{"compound": "tetragonal CuHgZnAlTe4", "space_group": "No. 82", "system": "hydrogen interstitial defect", "method": "r2SCAN+rVV10, against HSE06's band edges", "donor energy level below the bottom of the conduction band [eV]": 0.89, "acceptor energy level EA measured from the top of the valence band [eV]": 0.63, "trap depth of the deepest defect level, relative to the nearest band edge [eV]": 0.63, "E_f(H_i⁺, EF = E_VBM) [eV]": 1.30}
{"compound": "(101)-oriented monoclinic Nb4WSb4O19 surface", "space_group": "No. 9", "method": "r2SCAN", "remark": "perhaps lowered by a distortion", "γ_surf [J/m2]": 0.8}
{"compound": "monoclinic LiSrScN2", "space_group": "No. 14", "method": "r2SCAN", "incompressibility [GPa]": 82}
{"compound": "orthorhombic Ni3Ru2Al6", "space_group": "No. 71", "method": "r2SCAN", "ΔHf [eV per atom]": -0.7}
{"compound": "monoclinic CdS (cadmium(II) sulfide)", "space_group": "No. 12", "method": "r2SCAN+rVV10", "average surface energy γ_avg of the Wulff particle [J/m2]": 0.40, "percentage of total facet area from the dominant form in the equilibrium morphology [%]": 44, "equilibrium crystal shape (ECS) flatness": 1.72, "equilibrium crystal shape (ECS) elongation": 1.17, "Wulff crystal sphericity": 0.84, "5 nm particle formation energy [eV per atom]": -0.614}
{"compound": "CoSe", "space_group": "R3m", "method": "r2SCAN", "cell volume per atom [Å³/atom]": 16, "measured": "CoSe (P63/mmc): volume = 15.12 Å³/atom (diffraction)"}
{"compound": "orthorhombic CoIrSi", "space_group": "No. 62", "method": "r2SCAN", "ΔHf [eV per atom]": -0.4}
{"compound": "RhIr2O6", "space_group": "P42/mnm", "system": "(110) surface", "method": "r2SCAN", "vacuum work function [eV]": 6.2}
{"compound": "orthorhombic ScVO4 (scandium orthovanadate)", "space_group": "No. 63", "method": "r2SCAN+rVV10", "mass density [g/cm3]": 3.46, "formation energy with respect to competing phases [meV/atom]": 25, "cohesive energy [eV per atom]": 6.57, "measured": "ScVO4 (I41/amd): density = 3600 kg/m³"}
{"compound": "rhombohedral Ba4Bi3ReO12", "space_group": "No. 161", "method": "r2SCAN", "cell volume per atom [Å³/atom]": 18}
{"compound": "(0001)-oriented trigonal Hf8In4N5 surface", "space_group": "No. 164", "method": "r2SCAN", "remark": "on (0001), next to In", "dissociation barrier of adsorbed H2O (r2SCAN) [eV]": 0.88, "r2SCAN H2O(g) dissociative chemisorption barrier [eV]": 0.55, "r2SCAN dissociative adsorption energy of H2O (adjacent fragments) [eV]": -0.24, "r²SCAN transition state energy for dissociative chemisorption of H2O [eV]": 0.55}
{"compound": "monoclinic La2Si2O7 (lanthanum pyrosilicate)", "space_group": "No. 14", "method": "HSE06", "ε∞": 3.31, "lowest Γ-point optical vibrational wavenumber [1/cm]": 59, "highest phonon frequency at Γ with the non-analytical term correction [1/cm]": 1043}
{"compound": "cubic Ta7CuC8", "space_group": "No. 225", "system": "nonmagnetic calculation", "method": "r2SCAN", "mass density [g/cm3]": 13.37, "cohesive energy [eV per atom]": 7.93, "DOS at the Fermi level [per eV per atom]": 0.407}
{"compound": "MoO3", "space_group": "P2/c", "method": "r2SCAN+U", "incompressibility [GPa]": 35}
{"compound": "monoclinic LiV7O16", "space_group": "No. 11", "method": "r2SCAN", "equilibrium crystal shape (ECS) elongation": 1.04, "equilibrium crystal shape (ECS) flatness": 1.51, "percentage of total facet area from the dominant form in the equilibrium morphology [%]": 39, "average surface energy γ_avg of the Wulff particle [J/m2]": 0.58, "5 nm particle formation energy [eV per atom]": -2.499, "Wulff crystal sphericity": 0.85}
{"compound": "(11-20)-oriented hexagonal PdPt3Pb4 surface", "space_group": "No. 194", "method": "r2SCAN", "γ_surf [J/m2]": 0.8}
{"compound": "(110)-oriented tetragonal Ti2IrO6 surface", "space_group": "No. 136", "method": "r2SCAN", "vacuum work function [eV]": 6.2}
{"compound": "K2Na2Bi2Si2O7(CO3)2", "space_group": "C2", "method": "HSE06", "calculated minimum direct band gap [eV]": 4.84}
{"compound": "tetragonal KBa2O(AsO4)", "space_group": "No. 140", "method": "an estimate of Ce³⁺'s light (r2SCAN+U ΔSCF and a learned potential's force constants)", "remark": "in a strongly distorted host", "Ce(III) luminescence Stokes shift (est.) [eV]": 1.08, "estimated FWHM of each of the two Ce³⁺ emission bands at 300 K [meV]": 412}
{"compound": "monoclinic InGa2AlO6", "space_group": "No. 12", "method": "PBEsol", "shear modulus of elasticity [GPa]": 64, "modulus of elasticity [GPa]": 166}
{"compound": "rhombohedral La5RhTe4", "space_group": "No. 166", "method": "r2SCAN+rVV10", "equilibrium crystal shape (ECS) elongation": 1.03, "equilibrium crystal shape (ECS) flatness": 1, "percentage of total facet area from the dominant form in the equilibrium morphology [%]": 95, "average surface energy γ_avg of the Wulff particle [J/m2]": 0.63, "5 nm particle formation energy [eV per atom]": -1.418, "Wulff crystal sphericity": 0.82}
{"compound": "RbF", "space_group": "Pm-3m", "method": "DD-RSH-CAM with spin-orbit coupling", "calculated Eg [eV]": 12.1, "measured": "RbF (phase not stated): band gap = 10.3 eV (single crystal, direct)"}
{"compound": "triclinic Hg3Ga2Sn6I14Br2Cl8", "space_group": "No. 2", "method": "HSE06+D3", "calculated minimum direct band gap [eV]": 2.64, "calculated energy gap including spin-orbit interaction [eV]": 2.52, "mass density [g/cm3]": 4.90, "formation energy with respect to competing phases [meV/atom]": 48}
{"compound": "(111)-oriented monoclinic Na6Bi2O surface", "space_group": "No. 15", "method": "r2SCAN", "ΔE_ads of undissociated H2 at the r²SCAN level [eV]": -0.09}
{"compound": "tetragonal MnFeCo2", "space_group": "No. 123", "method": "r2SCAN", "maximum on-site magnetic moment [μB]": 3.12, "magnetisation μ0M [T]": 2.30, "absolute DOS spin polarization at EF [%]": 46, "energetic preference for ferromagnetism over the lowest-lying alternative ordering [meV per magnetic atom]": 191}
{"compound": "tetragonal ScHfN2", "space_group": "No. 129", "method": "r2SCAN", "cell volume per atom [Å³/atom]": 11}
{"compound": "tetragonal ScTaN", "space_group": "No. 129", "method": "r2SCAN", "mass density [g/cm3]": 9.35, "formation energy with respect to competing phases [meV/atom]": 158, "cohesive energy [eV per atom]": 6.89, "DOS at the Fermi level [per eV per atom]": 0.68}
{"compound": "monoclinic Na2ZnSiO4 (sodium zinc orthosilicate)", "space_group": "No. 7", "method": "r2SCAN", "mass density [g/cm3]": 3.39, "formation energy with respect to competing phases [meV/atom]": -19, "cohesive energy [eV per atom]": 4.79, "measured": "density = 3.4 g/cm³ (single crystal)"}
{"compound": "(013)-oriented orthorhombic Fe2NiAl3 surface", "space_group": "No. 47", "method": "r2SCAN", "vacuum work function [eV]": 4.6}
{"compound": "triclinic Pb2(BF4)F3", "space_group": "No. 2", "method": "r2SCAN+rVV10", "cell volume per atom [Å³/atom]": 14}
{"compound": "tetragonal BaLaMgRuO6", "space_group": "No. 82", "method": "r2SCAN", "ΔHf [eV per atom]": -2.7}
{"compound": "GaGeAsO6", "space_group": "P312", "method": "r2SCAN+rVV10", "ΔHf [eV per atom]": -1.7}